DFT results

Ge2Mn2Th (I4/mmm) by DFT (PBEsol) -> formation energy from the elements -0.49 eV per atom
BiSbS3 (Cm), neutral S vacancy (next to 2 Sb), 30-atom cell by PBE+D3(BJ) -> mean outward NN displacement Δr around the defect -0.118 Å, maximum atomic displacement in the host lattice 0.145 Å
SnSb2Te4 (R-3m), sheet, 2 layers by rev-vdW-DF2 -> EA 4.51 eV
ordered Hf0.5Zr0.5GeO4 (I-4), Al(Ge) (site 2 of 2), 1 out of 4 by WC (remark: doubtful: it includes the strain energy of another functional's geometry) -> energy of substitution -1.61 eV
α-cristobalite GeO2 (P41212), (001) surface, t_film = 12.6 Å by vdW-DF -> ionisation energy 8.02 eV
Be3Cu (C2/m) by DFT-LDA -> formation energy from the elements -0.07 eV per atom
thortveitite-type Ge2In2O7 by DFT-LDA (remark: doubtful: it includes the strain energy of another functional's geometry) -> formation energy from the elements -1.91 eV per atom
ordered W0.25Mo0.75S2 (Pmm2), Br(S) (site 4 of 4), 1 out of 16 by SCAN (remark: doubtful: it includes the strain energy of another functional's geometry) -> energy of substitution 1.62 eV
hexagonal La2O3 (P-3m1), As substituting for O (6-fold site), 1 in 18 by DFT (PBE) -> cell length a 4.016 Å, unit cell dimension c 6.532 Å, doped-site bond distance d_avg, averaged over the 6 nearest neighbours 3.091 Å, lattice volume change on a per-atom basis 9.399 %
O2Ti (C2) by HSE06 hybrid DFT -> calculated max. energy gap near EF 5.140 eV, calculated HOMO-LUMO gap 5.140 eV; vs lab value: O2Ti (anatase, I41/amd): band gap 3.2 eV (bulk value)
Ge4Se3Sn2Te3 (Cm) by r2SCAN meta-GGA (remark: doubtful: it includes the strain energy of another functional's geometry) -> formation energy from the elements -0.14 eV per atom
CoP2 (P21/c), (010) surface, 5.5 Å film by PET-MAD-S 1.6+D3(BJ) (machine-learned potential) -> E_surf 1.98 J/m^2
Ta2MoWS8, sheet by PET-OMAD-S (machine-learned potential) -> mixing enthalpy ΔH_mix with respect to TaWS4 and TaMoS4 in the same 2D structure -0.933 meV atom⁻¹
CoCuSi2 (Pmn21), (010) surface, t_film = 10.4 Å by DFT (PBEsol) -> E_vac − EF 4.78 eV
PbGe (F-43m), neutral Ge-on-Pb antisite, 32-atom cell by DFT-LDA -> mean density of states in a window of roughly ±0.4 eV centred on EF 0.118 states/eV per atom
Pt2GeSi (P21), (001) surface, 5.4 Å film by DFT (PBEsol) -> calculated bandgap energy 0.00 eV
rock salt SYb (Fm-3m) by r2SCAN meta-GGA -> cell length a 5.558 Å, volumetric mass density 7.937 g/cm3, nearest-neighbor distance averaged over all atoms 2.779 Å, average nearest-neighbor distance around S (CN = 6) 2.779 Å; vs lab value: a = 5.699 Å (polycrystal, 300 K, X-ray diffraction), density 7.38 g/cm³
ordered W0.5Mo0.5S0.25Te1.75 (Pm) by PBE+D3(BJ) -> average layer spacing d_avg 13.17 Å
AlRu2Ta (P4/mmm), (110) surface, t_film = 6.5 Å by r2SCAN meta-GGA -> E_vac − EF 4.73 eV
MnZnSe2 (R3m), Cr substituting for Mn (site 2 of 2), 12.5% Cr by PBEsol+U -> net μ_spin per cell 39 μB, maximum local spin moment 4.553 μB
zircon-type HfO4Si by DFT (PBE) -> calculated bandgap energy 5.41 eV; vs lab value: HfO4Si (amorphous): band gap 6.0 eV
NaHg2 (P6/mmm), (10-10) surface, 9.0 Å film by DFT-LDA -> mean density of states in a window of roughly ±0.2 eV centred on EF 0.353 states/eV per atom
zinc-blende CuCl (F-43m), S substituting for Cl, 1 in 16 by r2SCAN meta-GGA -> cell length a 5.355 Å, doped-site bond distance d_avg, averaged over the 4 nearest neighbours 2.154 Å, lattice volume change on a per-atom basis -0.150 %
Al3As6GaIn2 (C2/m), (100) surface, t_film = 13.6 Å by vdW-DF -> mean density of states in a window of roughly ±0.2 eV centred on EF 0.281 states/eV per atom
MgZn2O3 (P3m1) by HSE06@PBE -> calculated max. energy gap near EF 3.109 eV, calculated HOMO-LUMO gap 3.109 eV; vs lab value: MgZn2O3 (alloy, P63mc): band gap 3.99 eV (film, optical transmission)
Cd2MgO3 (Cm) by r2SCAN meta-GGA -> highest Gamma-point phonon wavenumber of the calculated cell 589.0 cm⁻¹
B3Ru2 (P63/mmc) by PET-MAD-S 1.6 (machine-learned potential) -> formation energy from the elements -0.37 eV per atom
HfS2Se2Sn (P2/m), 2D sheet, 2-layer by rev-vdW-DF2 -> E_vac − EF 6.29 eV
NaNdS2 (R-3m), (11-20) surface, t_film = 4.1 Å by PET-OMat-S (machine-learned potential) -> E_surf 0.60 J/m^2
ordered Al0.75Ga0.25As (P-43m) by MACE-MPA-0 (machine-learned potential) -> energy of mixing ΔE_mix (reference states: AlAs and GaAs, both in space group F-43m) -1.957 meV atom⁻¹
ordered W0.5Mo0.5S2 (Pmmn), 2D sheet, 1-layer by DFT-LDA -> ionisation energy 6.05 eV
TiAl2 (I41/amd), (001) surface, 17.9 Å film by DFT-LDA -> E_vac − EF 4.48 eV